First-principles data

VNa2RbS4 [I-42m, tetragonal] / HSE / computed direct gap E_g^dir: 2.41 eV / bandgap calculated with spin–orbit coupling (SOC): 2.40 eV
Co3FrO6 [C2/m, monoclinic] / HSE / computed direct gap E_g^dir: 2.69 eV / bandgap calculated with spin–orbit coupling (SOC): 2.63 eV
LiIO3 [P63] / HSE / computed direct gap E_g^dir: 5.33 eV / bandgap calculated with spin–orbit coupling (SOC): 5.19 eV / computed direct gap E_g,dir with spin-orbit coupling included: 5.21 eV; vs expt.: band gap = 4.37 eV (room-temperature experimental gap)
FeNa2O4 [Cmcm, orthorhombic] / r²SCAN+U / computed direct gap E_g^dir: 2.06 eV
Sn2NaIBr4 [C2/m, monoclinic] / HSE / computed direct gap E_g^dir: 2.93 eV / bandgap calculated with spin–orbit coupling (SOC): 2.74 eV / computed direct gap E_g,dir with spin-orbit coupling included: 2.76 eV
Pb2GeS4 [P21/c, monoclinic] / HSE / computed direct gap E_g^dir: 2.81 eV / bandgap calculated with spin–orbit coupling (SOC): 2.36 eV / computed direct gap E_g,dir with spin-orbit coupling included: 2.50 eV; vs expt.: band gap = 2.29 eV (α, monoclinic)
Tl2GaAlS4 [I-4] / r²SCAN+rVV10 / computed direct gap E_g^dir: 2.78 eV / bandgap calculated with spin–orbit coupling (SOC): 2.03 eV
LuNaTe2 [R-3m, rhombohedral] / HSE / computed direct gap E_g^dir: 3.22 eV / bandgap calculated with spin–orbit coupling (SOC): 1.54 eV / computed direct gap E_g,dir with spin-orbit coupling included: 2.79 eV
ZrO2 [Pnma, orthorhombic] / HSE / computed direct gap E_g^dir: 5.52 eV / bandgap calculated with spin–orbit coupling (SOC): 5.52 eV; vs expt.: ZrO2 (monoclinic, P21/c): smallest direct gap = 5.3 eV (electron energy loss spectroscopy); ZrO2 (phase not stated): band gap = 5.8 eV
V4SiSe4S4 [F-43m] / HSE / computed direct gap E_g^dir: 1.48 eV
MnNiCa2O6 [P312, trigonal] / GW (G0W0 from r²SCAN) / computed direct gap E_g^dir: 3.02 eV / bandgap calculated with spin–orbit coupling (SOC): 2.83 eV / magnitude of the valence-band-edge exchange splitting: 0.49 eV / abs(E_CBM↑ − E_CBM↓): 0.00 eV / quasiparticle weight at the valence band maximum: 0.69 / CBM quasiparticle weight Z: 0.69
CuCaP [P63/mmc, hexagonal] / HSE / computed direct gap E_g^dir: 1.35 eV / bandgap calculated with spin–orbit coupling (SOC): 0.40 eV / computed direct gap E_g,dir with spin-orbit coupling included: 1.34 eV; vs expt.: CuCaP (hexagonal, planar Cu-P sheets, P63/mmc): band gap = 0.9 eV (film, optical transmission and reflection)
C11H4F3NS [P-1, triclinic] / HSE / computed direct gap E_g^dir: 4.31 eV / bandgap calculated with spin–orbit coupling (SOC): 4.21 eV
SnZnSr2Se5 [Cmc21, orthorhombic] / HSE / computed direct gap E_g^dir: 0.64 eV / bandgap calculated with spin–orbit coupling (SOC): 0.58 eV / computed direct gap E_g,dir with spin-orbit coupling included: 0.58 eV
C4H6O2S2 [P-1, triclinic] / r²SCAN+rVV10 / computed direct gap E_g^dir: 2.80 eV
BaSrYNbO6 [P222] / r²SCAN / computed direct gap E_g^dir: 3.59 eV